Calculated properties

compound  symmetry  system  observed  theory  remark  result
HfSnS4  No. 156  indium replacing hafnium, site fraction 1/4  -  r²SCAN+D3(BJ)  -  calculated widest gap near the Fermi level 1.321 eV; calculated gap between filled and empty levels 0.000 eV
InGaPAs  No. 8  neutral native phosphorus interstitial, calculated in a cell of 36 atoms  -  HSE06@PBE  -  calculated widest gap near the Fermi level 0.729 eV; calculated gap between filled and empty levels 0.729 eV; net spin moment of the cell 1 μB; largest spin moment on one atom 0.126 μB
Sc2InAlO6  R3  Hf substituting for Sc (site 1 of 2), 1 in 8  -  TPSS  -  calculated widest gap near the Fermi level 3.267 eV; calculated gap between filled and empty levels 0.000 eV
InAlO3  No. 194  -  -  PBE0  -  calculated widest gap near the Fermi level 4.534 eV; calculated gap between filled and empty levels 4.534 eV
GeTi3O8  No. 21  -  -  LDA  -  calculated widest gap near the Fermi level 2.354 eV; calculated gap between filled and empty levels 2.354 eV
Cd2HgSeTe2  No. 156  neutral cadmium-on-mercury antisite, calculated in a cell of 24 atoms  -  HSE06+D3(BJ)  -  calculated widest gap near the Fermi level 0.720 eV; calculated gap between filled and empty levels 0.720 eV
defect chalcopyrite CdAl2S4  No. 82  neutral vacancy on the sulfur sublattice, calculated in a cell of 35 atoms  undoped CdAl2S4 (tetragonal, I-4): band gap = 4.2 eV (approximate)  HSE06@PBE  -  calculated widest gap near the Fermi level 3.018 eV; calculated gap between filled and empty levels 3.018 eV
MgCdZnO3  Cm  -  -  GGA-PBEsol  -  calculated widest gap near the Fermi level 0.756 eV; calculated gap between filled and empty levels 0.756 eV
ordered In0.75Ga0.25P  No. 160  -  In0.75Ga0.25P (P63mc): band gap = 1.6 eV (nanostructure, 10 K, photoluminescence assigned to band-to-band emission)  optB88-vdW  -  calculated widest gap near the Fermi level 0.402 eV; calculated gap between filled and empty levels 0.402 eV
ilmenite-type ZnTiO3  No. 148  -  band gap = 3.1 eV  GGA-PBEsol  -  calculated widest gap near the Fermi level 3.081 eV; calculated gap between filled and empty levels 3.081 eV
ordered Zr0.25Hf0.75O2  No. 10  nitrogen replacing oxygen (site 3 of 4), site fraction 1/16  -  r²SCAN  -  calculated widest gap near the Fermi level 2.190 eV; calculated gap between filled and empty levels 1.229 eV
ordered In0.25Ga0.75N  No. 156  tin replacing gallium (site 3 of 3), doped with 8.33% tin  In0.25Ga0.75N (alloy, P63mc): band gap = 2.55 eV (film, 105 nm, 295 K, optical transmission)  r²SCAN  -  calculated widest gap near the Fermi level 0.597 eV; calculated gap between filled and empty levels 0.000 eV
Sr3Mg5AlSb6  C2/m  close pair  -  r²SCAN  -  calculated widest gap near the Fermi level 0.822 eV; calculated gap between filled and empty levels 0.000 eV
4H-SiC  -  aluminum replacing silicon (site 2 of 2), site fraction 1/16  undoped SiC (4H, P63mc): band gap = 3.2 eV (scanning tunnelling spectroscopy)  AM05  -  calculated widest gap near the Fermi level 1.945 eV; calculated gap between filled and empty levels 0.000 eV
ordered InP0.4As0.6  No. 8  -  InP0.4As0.6 (alloy, F-43m): band gap = 0.79 eV (film, 77 K, photoluminescence)  HSE03  -  calculated widest gap near the Fermi level 0.321 eV; calculated gap between filled and empty levels 0.321 eV
zinc-blende ZnS  No. 216  copper replacing zinc, doped with 6.25% copper  undoped ZnS (sphalerite, F-43m): band gap = 3.6 eV  GGA-PBEsol  doubtful: a missing or small moment may come from starting with too little spin, or none  calculated widest gap near the Fermi level 1.871 eV
ordered Cd0.5Zn0.5Te  No. 115  neutral vacancy on the cadmium sublattice, calculated in a cell of 32 atoms  -  GGA-PBEsol  -  calculated widest gap near the Fermi level 0.923 eV; calculated gap between filled and empty levels 0.000 eV
GaAl2As3  No. 119  -  -  RPBE  -  calculated widest gap near the Fermi level 1.369 eV; calculated gap between filled and empty levels 1.369 eV
ScBi2AlO6  No. 146  -  -  LDA  -  calculated widest gap near the Fermi level 2.918 eV; calculated gap between filled and empty levels 2.918 eV
K3Mo2O7I  No. 194  -  -  WC  -  calculated widest gap near the Fermi level 2.806 eV; calculated gap between filled and empty levels 2.806 eV
Ba2H3NO6  No. 189  yttrium replacing barium, site fraction 1/4  -  r²SCAN+rVV10  -  calculated widest gap near the Fermi level 3.083 eV; calculated gap between filled and empty levels 0.040 eV
rutile GeO2  No. 136  fluorine replacing oxygen, site fraction 1/16  undoped GeO2 (rutile, P42/mnm): optical gap = 5.35 eV (direct-allowed transition)  vdW-DF-cx  -  calculated widest gap near the Fermi level 0.923 eV; calculated gap between filled and empty levels 0.000 eV
ordered MoS0.25Se1.75  No. 156  -  -  LDA  -  calculated widest gap near the Fermi level 0.534 eV; calculated gap between filled and empty levels 0.534 eV
Li2ZnOSe  No. 123  neutral selenium-on-zinc antisite, calculated in a cell of 40 atoms  -  HSE  doubtful: the step to a band edge, which was taken from another method's bands, may not hold here  calculated widest gap near the Fermi level 0.662 eV; calculated gap between filled and empty levels 0.662 eV